Crystal & Space group & Case & Theory & Result & measured \\
\hline
orthorhombic Sr2PtO2S2 & Imm2 & at 3 gigapascals & PBE & unit cell dimension a 4.073 Å; b-axis lattice constant 4.555 Å; unit-cell edge length c 14.01 Å; density 5.960 g/cc; average nearest-neighbor distance 2.265 Å; distance from oxygen to the closest atom in its first coordination shell 2.032 Å & - \\
cubic Y6AlGaC2 & Fm-3m & - & PBEsol & unit cell dimension a 9.643 Å; density 4.846 g/cc; average nearest-neighbor distance 2.611 Å & - \\
cubic Nb6Co16Ge7 & Fm-3m & - & PBE & unit cell dimension a 11.38 Å & a = 11.495 Å (Mg6Cu16Si7 type) \\
cubic cesium lead bromide & - & - & PBEsol & unit cell dimension a 5.868 Å; density 4.765 g/cc; average nearest-neighbor distance 3.177 Å & a = 5.874 Å (cubic perovskite); CsPbBr3 (orthorhombic, Pnma): density 4.86 g/cm³ \\
Gd4Ir9Ge5 & R-3m & - & PBE+U & unit cell dimension a 5.598 Å; unit-cell edge length c 35.43 Å & - \\
In3Ga2AlN6 & P3m1 & -3% uniaxial strain along [11-20] & PBEsol & unit cell dimension a 3.343 Å; unit-cell edge length c 16.52 Å; density 6.306 g/cc; average nearest-neighbor distance 1.997 Å; distance from gallium to the closest atom in its first coordination shell 1.922 Å; longest center-to-vertex distance in the Ga coordination polyhedron 2.023 Å & - \\
rhombohedral CdZnAsBr & R3m & - & PBEsol & unit cell dimension a 4.390 Å; unit-cell edge length c 20.28 Å; density 4.896 g/cc; average nearest-neighbor distance 2.492 Å & - \\
polar orthorhombic zirconium dioxide & - & - & r2SCAN & unit cell dimension a 5.288 Å; b-axis lattice constant 5.076 Å; unit-cell edge length c 5.100 Å; density 5.979 g/cc; average nearest-neighbor distance 2.070 Å; distance from oxygen to the closest atom in its first coordination shell 2.041 Å & a = 5.26, b = 5.068, c = 5.077 Å (diffraction, on the paper's own axes); ZrO2 (phase not stated): density 6.1 g/cm³ (ceramic, approximate value) \\
Cd3S2Se & P2/m & -0.8% biaxial strain in the (001) plane & PBEsol & unit cell dimension a 6.672 Å; b-axis lattice constant 3.842 Å; unit-cell edge length c 9.584 Å; density 6.495 g/cc; average nearest-neighbor distance 2.709 Å; distance from cadmium to the closest atom in its first coordination shell 2.681 Å & - \\
rhombohedral MgSnAs2 & R3m & -3% [0001] uniaxial strain & PBEsol & unit cell dimension a 4.315 Å; unit-cell edge length c 20.14 Å; density 4.492 g/cc; average nearest-neighbor distance 2.564 Å; distance from tin to the closest atom in its first coordination shell 2.535 Å; longest center-to-vertex distance in the Sn coordination polyhedron 2.718 Å & - \\
trigonal W2Si3C5 & P3m1 & - & PBEsol & unit cell dimension a 3.085 Å; unit-cell edge length c 13.72 Å; density 7.522 g/cc; average nearest-neighbor distance 1.919 Å & - \\
monoclinic Mg4CdZnAs4 & Pm & - & PBEsol & unit cell dimension a 6.732 Å; b-axis lattice constant 4.192 Å; unit-cell edge length c 7.297 Å; density 4.633 g/cc; average nearest-neighbor distance 2.631 Å; lattice parameter β (conventional cell) 90.49 ° & - \\
tetragonal MnCoNi4Al4 & P4mm & +3% biaxial strain parallel to (001) & PBE & unit cell dimension a 2.985 Å; unit-cell edge length c 13.85 Å; density 6.147 g/cc; average nearest-neighbor distance 2.511 Å; distance from manganese to the closest atom in its first coordination shell 2.509 Å; longest center-to-vertex distance in the Mn coordination polyhedron 2.985 Å & - \\
cubic Pb2SrIrO6 & Fm-3m & at 3 gigapascals & PBEsol & unit cell dimension a 8.342 Å; density 9.041 g/cc; average nearest-neighbor distance 2.135 Å; distance from strontium to the closest atom in its first coordination shell 2.294 Å; longest center-to-vertex distance in the Sr coordination polyhedron 2.294 Å; volume change -2.354 % & - \\
monoclinic SiGe2N4 & P21/m & at 8 gigapascals & PBEsol & unit cell dimension a 7.770 Å; b-axis lattice constant 2.989 Å; unit-cell edge length c 7.805 Å; density 4.823 g/cc; average nearest-neighbor distance 1.758 Å; distance from nitrogen to the closest atom in its first coordination shell 1.713 Å & - \\
Ba4Ti3O10 & Cmce & - & PBEsol & unit cell dimension a 5.633 Å; b-axis lattice constant 5.636 Å; unit-cell edge length c 29.07 Å; density 6.139 g/cc; average nearest-neighbor distance 2.137 Å; distance from barium to the closest atom in its first coordination shell 2.715 Å & - \\
Si2GeSn & R3m & +1.6% uniaxial strain along [1-100] & r2SCAN & unit cell dimension a 4.134 Å; unit-cell edge length c 20.04 Å; density 4.199 g/cc; average nearest-neighbor distance 2.459 Å; distance from silicon to the closest atom in its first coordination shell 2.403 Å; longest center-to-vertex distance in the Si coordination polyhedron 2.601 Å & - \\
β′-molybdenum(VI) oxide & P21/c & -1% biaxial strain parallel to (001) & PBEsol & unit cell dimension a 7.182 Å; b-axis lattice constant 7.573 Å; unit-cell edge length c 10.63 Å; density 4.464 g/cc; average nearest-neighbor distance 1.770 Å; distance from oxygen to the closest atom in its first coordination shell 1.727 Å & MoO3 (P21/c): a = 7.425 Å (neutron powder diffraction, on the paper's own axes); unstrained MoO3 (molybdite, Pnma): density 4.71 g/cm³ (299 K, X-ray density) \\
orthorhombic Tb2Ni3B6 & Cmmm & - & PBE & unit cell dimension a 7.734 Å; b-axis lattice constant 8.667 Å; unit-cell edge length c 3.484 Å & - \\
orthorhombic BaCa2Ti3O9 & Cmmm & +1% biaxial strain parallel to (100) & PBEsol & unit cell dimension a 5.483 Å; b-axis lattice constant 16.65 Å; unit-cell edge length c 3.932 Å; density 4.674 g/cc; average nearest-neighbor distance 2.093 Å; distance from titanium to the closest atom in its first coordination shell 1.927 Å & - \\
orthorhombic Sc3Fe2Si3 & Cmcm & - & PBE & unit cell dimension a 3.948 Å; b-axis lattice constant 9.921 Å; unit-cell edge length c 12.89 Å & - \\
trigonal CdZnTe2 & P3m1 & +1.5% biaxial strain parallel to (0001) & PBEsol & unit cell dimension a 4.476 Å; unit-cell edge length c 7.232 Å; density 5.730 g/cc; average nearest-neighbor distance 2.686 Å; distance from tellurium to the closest atom in its first coordination shell 2.633 Å; longest center-to-vertex distance in the Te coordination polyhedron 2.797 Å & - \\
cubic TaRu2Ag & Fm-3m & at 15 gigapascals & PBEsol & unit cell dimension a 6.116 Å; density 14.26 g/cc; average nearest-neighbor distance 2.648 Å; distance from tantalum to the closest atom in its first coordination shell 2.648 Å; longest center-to-vertex distance in the Ta coordination polyhedron 2.648 Å; volume change -5.218 % & - \\
monoclinic GeSiO4 & P21 & - & PBE & unit cell dimension a 5.079 Å; b-axis lattice constant 5.116 Å; unit-cell edge length c 7.145 Å; density 2.947 g/cc; average nearest-neighbor distance 1.673 Å; lattice parameter β (conventional cell) 90.27 ° & - \\
wurtzite cadmium telluride & P63mc & - & PBE & unit cell dimension a 4.675 Å; unit-cell edge length c 7.666 Å; density 5.493 g/cc; average nearest-neighbor distance 2.866 Å & a = 4.58, c = 7.5 Å (wurtzite), density 5.9 g/cm³ (wurtzite, 300 K) \\
tetragonal AlNbRu6 & P4/mmm & +2.4% biaxial strain parallel to (001) & r2SCAN & unit cell dimension a 3.953 Å; unit-cell edge length c 7.342 Å; density 10.52 g/cc; average nearest-neighbor distance 2.674 Å; distance from niobium to the closest atom in its first coordination shell 2.745 Å; longest center-to-vertex distance in the Nb coordination polyhedron 2.795 Å & - \\
InGa3Sb4 & R3m & at 4 GPa & PBE & unit cell dimension a 4.353 Å; unit-cell edge length c 42.73 Å; density 5.761 g/cc; average nearest-neighbor distance 2.641 Å; distance from gallium to the closest atom in its first coordination shell 2.617 Å; longest center-to-vertex distance in the Ga coordination polyhedron 2.649 Å & - \\
NaH6TeO6F & R3 & -2.4% uniaxial strain along [0001] & PBE & unit cell dimension a 6.182 Å; unit-cell edge length c 13.18 Å; density 3.103 g/cc; average nearest-neighbor distance 1.203 Å; distance from fluorine to the closest atom in its first coordination shell 1.502 Å; longest center-to-vertex distance in the F coordination polyhedron 1.502 Å & - \\
rhombohedral Li2TaNbO6 & R3 & -1.6% biaxial strain parallel to (0001) & PBEsol & unit cell dimension a 5.045 Å; unit-cell edge length c 13.91 Å; density 6.235 g/cc; average nearest-neighbor distance 1.912 Å; distance from lithium to the closest atom in its first coordination shell 1.990 Å; longest center-to-vertex distance in the Li coordination polyhedron 2.245 Å & - \\
monoclinic Al4As3Sb & Cm & - & PBEsol & unit cell dimension a 13.60 Å; b-axis lattice constant 4.103 Å; unit-cell edge length c 7.107 Å; density 3.863 g/cc; average nearest-neighbor distance 2.481 Å; lattice parameter β (conventional cell) 100.0 ° & - \\
trigonal ZrTiS4 & P-3m1 & - & PBE+D3(BJ) & unit cell dimension a 3.512 Å; unit-cell edge length c 11.23 Å; density 3.700 g/cc; average nearest-neighbor distance 2.488 Å & - \\
tetragonal Hf5V4Fe11 & I4/m & - & PBE & unit cell dimension a 9.527 Å; unit-cell edge length c 6.020 Å & - \\